Simulation summary

[r²SCAN] B₆N₅P in R3, neutral B-on-P antisite (BP), 48 atoms per supercell: calculated largest gap near EF = 2.925 eV, calculated E_LUMO − E_HOMO = 0.731 eV
[LDA] GeCS₄ in I4̄: calculated largest gap near EF = 1.529 eV, calculated E_LUMO − E_HOMO = 1.529 eV
[r2SCAN+D4] GaAl₂InO₆ in R3, neutral In-site vacancy (VIn), 40 atoms per supercell: calculated largest gap near EF = 3.118 eV, calculated E_LUMO − E_HOMO = 0.394 eV
[PW91] GaInS₃ in R32 (remark: doubtful: the k-points may have missed a band edge, or a crossing of bands): calculated largest gap near EF = 0.542 eV, calculated E_LUMO − E_HOMO = 0.542 eV; vs experiment: GaInS3 (P61): band gap 2.73 eV (imaging spectroscopic ellipsometry)
[PBE+D3(BJ)] 2H-MoS₂ in P6₃/mmc, ε_biaxial = +1%, strain plane (0001): calculated largest gap near EF = 0.736 eV, calculated E_LUMO − E_HOMO = 0.736 eV
[HSE06+D3(BJ)-ATM] theta-Al₂O₃ in C2/m, neutral Al-site vacancy (VAl) (6-fold site), 30 atoms per supercell: calculated largest gap near EF = 4.829 eV, calculated E_LUMO − E_HOMO = 0.830 eV, total spin moment per cell = 3 μB, maximum spin magnetic moment on a single atom = 0.645 μB; vs experiment: undoped Al2O3 (θ, C2/m): band gap 7.4 eV
[GGA-PBEsol] AlGa₃P₂As₂ in P3m1: calculated largest gap near EF = 0.837 eV, calculated E_LUMO − E_HOMO = 0.837 eV
[PBE0] VTa₃O₁₀ in Pm, substitutional N on the O site (N_O) (site 6 of 10), 5% N substitution: calculated largest gap near EF = 2.207 eV, calculated E_LUMO − E_HOMO = 2.207 eV, total spin moment per cell = 1 μB, maximum spin magnetic moment on a single atom = 0.568 μB
[GGA-PBE] AlGaSc₂O₆ in Cm, substitutional N on the O site (NO) (next to 1 Al, 1 Ga and 2 Sc), 1 in every 24 substituted: calculated largest gap near EF = 1.824 eV, calculated E_LUMO − E_HOMO = 0.697 eV
[HSE06@PBE] NbNa₂SbO₆ in R3: calculated largest gap near EF = 4.493 eV, calculated E_LUMO − E_HOMO = 4.493 eV
[LDA] Ge5SiN8 in R-3m: calculated largest gap near EF = 2.030 eV, calculated E_LUMO − E_HOMO = 2.030 eV
[HSE] ordered Hf₀.₅Zr₀.₅S₂ in P3̄m1, substitutional P on the S site (PS) (next to 3 Hf), doped at 1 in 16, biaxially strained by +1.5% in the (0001) plane: calculated largest gap near EF = 0.876 eV, calculated E_LUMO − E_HOMO = 0.000 eV
[revTPSS] Sr2PbTiO6 in P4mm, Ta substituting for Ti, 1 in 4: calculated largest gap near EF = 0.444 eV, calculated E_LUMO − E_HOMO = 0.000 eV
[r²SCAN] ordered SnS₁.₅Se₀.₅ in P3m1, neutral H in an interstitial position (Hᵢ), 24 atoms per supercell: calculated largest gap near EF = 0.724 eV, calculated E_LUMO − E_HOMO = 0.000 eV
[GGA-PBE] AlBN2 in P3m1, neutral B-on-Al antisite, 36-atom cell: calculated largest gap near EF = 4.285 eV, calculated E_LUMO − E_HOMO = 4.285 eV
[GGA-PBEsol] SnC in P6₃mc: calculated largest gap near EF = 1.500 eV, calculated E_LUMO − E_HOMO = 1.500 eV
[HSE06@PBE] CdTe in P3m1: calculated largest gap near EF = 1.570 eV, calculated E_LUMO − E_HOMO = 1.570 eV; vs experiment: CdTe (F-43m): band gap 1.45 eV (bulk)
[BLYP] SnMg₂SiN₄ in Pc, neutral N-site vacancy (VN) (site 1 of 4), 32 atoms per supercell: calculated largest gap near EF = 1.218 eV, calculated E_LUMO − E_HOMO = 0.191 eV
[LAK] PdTl₂Cl₄ in P4/mmm, substitutional Cd on the Tl site (CdTl), 1 in every 8 substituted: calculated largest gap near EF = 1.517 eV, calculated E_LUMO − E_HOMO = 0.000 eV
[PBE0] ordered Mo₀.₅W₀.₅S₂ in P6̄m2, neutral Mo-on-S antisite (MoS) (next to 3 Mo), (0001)-oriented, in-plane biaxial strain of -1%, supercell size 24 atoms: calculated largest gap near EF = 1.804 eV, calculated E_LUMO − E_HOMO = 1.804 eV; vs experiment: undoped Mo0.5W0.5S2 (alloy, P63/mmc): band gap 1.4 eV (photoluminescence at ambient conditions)
[optB88-vdW] SiGe in Pm: calculated largest gap near EF = 0.319 eV, calculated E_LUMO − E_HOMO = 0.319 eV; vs experiment: Si0.5Ge0.5 (alloy, amorphous): optical gap 1.43 eV (film, hydrogenated a-Si,Ge:H, about 50 at.% Ge, magnetron sputtered, Tauc plot)
[PBEsol+D3(BJ)] ordered ZnSe₀.₅Te₀.₅ in P4̄m2, neutral Te-site vacancy (VTe), 32 atoms per supercell: calculated largest gap near EF = 1.573 eV, calculated E_LUMO − E_HOMO = 1.573 eV; vs experiment: undoped ZnSe0.5Te0.5 (alloy, F-43m): band gap 2.12 eV
[r²SCAN] Li₂KPS₄ in I4̄2m, neutral S-on-P antisite (SP), 32 atoms per supercell: calculated largest gap near EF = 1.163 eV, calculated E_LUMO − E_HOMO = 0.247 eV
[GGA-PBE] beta-Si₃N₄, substitutional Al on the Si site (AlSi), 8.33% Al substitution (remark: doubtful: the moment doesn't fit the electron count, so bands are partly filled on this k-mesh): calculated largest gap near EF = 4.125 eV, calculated E_LUMO − E_HOMO = 0.000 eV; vs experiment: undoped Si3N4 (amorphous): band gap 5.0 eV (298 K)
[GGA-PBE] Hf₂ZrBa₃O₉ in P4/mmm: calculated largest gap near EF = 3.368 eV, calculated E_LUMO − E_HOMO = 3.368 eV
[PBE0] SrSe in Fm3̄m, neutral Sr-site vacancy (VSr), 32 atoms per supercell: calculated largest gap near EF = 2.714 eV, calculated E_LUMO − E_HOMO = 0.780 eV, maximum spin magnetic moment on a single atom = 0.123 μB; vs experiment: undoped SrSe (NaCl type, Fm-3m): band gap 3.81 eV (single crystal, 2 K, indirect, X conduction band to Gamma valence band)
[PBE0] baddeleyite-type TiO2 in P21/c: calculated largest gap near EF = 4.472 eV, calculated E_LUMO − E_HOMO = 4.472 eV; vs experiment: TiO2 (I41/amd): optical gap 3.2 eV (the edge, not the first allowed direct transition, at room temperature, by optical absorption)
[mBJ] InTiF4 in P-43m (remark: doubtful): calculated largest gap near EF = 2.315 eV
[GGA-PBE] ordered Sn₀.₂Si₀.₈C in R3m: calculated largest gap near EF = 0.390 eV, calculated E_LUMO − E_HOMO = 0.390 eV
[GGA-PBEsol] ordered AlP₀.₅Sb₀.₅ in R3m, neutral Al-site vacancy (VAl) (next to 3 P and 1 Sb), 28 atoms per supercell: calculated largest gap near EF = 0.508 eV, calculated E_LUMO − E_HOMO = 0.000 eV
[GGA-PBE] hexagonal Lu₂O₃, substitutional Sc on the Lu site (ScLu), doped at 1 in 12, biaxially strained by -1.5% in the (0001) plane: calculated largest gap near EF = 3.962 eV, calculated E_LUMO − E_HOMO = 3.962 eV; vs experiment: undoped Lu2O3 (Ia-3): band gap 5.79 eV (optical spectra)
[r2SCAN+D3(BJ)-ATM] ordered Sn₀.₁₂₅Si₀.₈₇₅C in F4̄3m: calculated largest gap near EF = 1.733 eV, calculated E_LUMO − E_HOMO = 1.733 eV